First-principles data

MS2 gives LaAgSn (space group No. 216) a near-Fermi-level density of states (DOS, window half-width ≈ 0.2 eV) of 0.102 states/eV per atom.
BEEF-vdW gives α-cristobalite SiO2 (space group P41212) (+1% biaxial strain in the (110) plane) an E(ε) − E(0) of 0.103 meV/atom and a mean in-plane stress σ∥ (positive = tensile) of 0.502 GPa.
DFT-PBEsol gives AgVF6 (space group No. 12) (+2% strain along [010], no Poisson relaxation) a lowest optical-branch frequency at the BZ center (negative for an imaginary mode) of -25.07 cm^-1.
evGW0@r²SCAN gives ordered Mg0.25Zn0.75Te (space group No. 215) (ε_biax = -3% in the (110) plane) a computed band gap Eg of 2.59 eV. In experiments on unstrained Mg0.25Zn0.75Te (alloy, F-43m), the band gap is 2.4 eV (UV-vis-NIR transmittance).
DFT-PBEsol predicts that LiRuCl6 (space group No. 2) has a magnetic moment per atom of 0.00 μB/atom.
DFT-PBEsol gives ordered Al0.8In0.2P0.8Sb0.2 (space group No. 82) an E_form of -0.40 eV atom⁻¹.
DFT-PBEsol gives CaC2-type barium peroxide (ε_[110] = +0.75%, uniaxial) an E(ε) − E(0) of 0.286 meV/atom and a σ (uniaxial, tension positive) of 0.977 GPa.
DFT (LDA) predicts that BiTeF (space group P63mc) has a CBM effective mass of 0.25 m_0.
PET-OMAD-S (machine-learned potential) gives TiMo3 (space group P4/mmm) an elastic tensor component C44 of 49.90 GPa, a polycrystalline Poisson's ratio ν (Hill average) of 0.361, a longitudinal wave speed cL in a polycrystal of 5.646 km/s, a polycrystalline transverse sound velocity of 2.632 km/s and a θD^el of 355.6 K.
DFT (r2SCAN) gives Ti6HfAl (space group P-6m2) (+0.5% biaxial strain in the (0001) plane) a near-Fermi-level density of states (DOS, window half-width ≈ 0.2 eV) of 0.819 states/eV per atom, an E(ε) − E(0) of 0.657 meV/atom and a mean in-plane stress σ∥ (positive = tensile) of 1.108 GPa.
hybrid DFT (HSE06) predicts that ordered Ba0.5Sr0.5Ga2O4 (space group No. 162) has a computed band gap Eg of 4.57 eV.
DFT-PBEsol predicts that Pt6AlGe (space group No. 121) has a near-Fermi-level density of states (DOS, window half-width ≈ 0.2 eV) of 0.508 states/eV per atom, a G_Hill of 53.37 GPa, a Young's modulus E in the Hill approximation of 149.2 GPa, an elastic tensor component C11 of 352.4 GPa, an elastic tensor component C12 of 163.8 GPa and an elastic tensor component C13 of 208.2 GPa.
DFT (r2SCAN) gives Nb2CoIr3 (space group No. 12) a magnetic moment per atom of 0.28 μB/atom.
PET-MAD-S 1.6 (machine-learned potential) gives PtRh2Cu (space group No. 65) (remark: without LO-TO splitting) a highest-frequency Γ mode without LO–TO splitting of 248 cm^-1.
hybrid DFT (HSE06) predicts that FeIr2Rh (space group No. 119) has a polycrystalline transverse sound velocity of 3.066 km/s and a θD^el of 425.4 K.
DFT (r2SCAN) predicts that Zn3STe2 (space group No. 164) has a volumetric mass density of 6.378 g/cm³, an average nearest-neighbor distance of 2.719 Å, a lattice parameter along the a axis of 3.874 Å, a c of 9.683 Å and an average of the 6 shortest interatomic distances from the Zn site of 2.762 Å.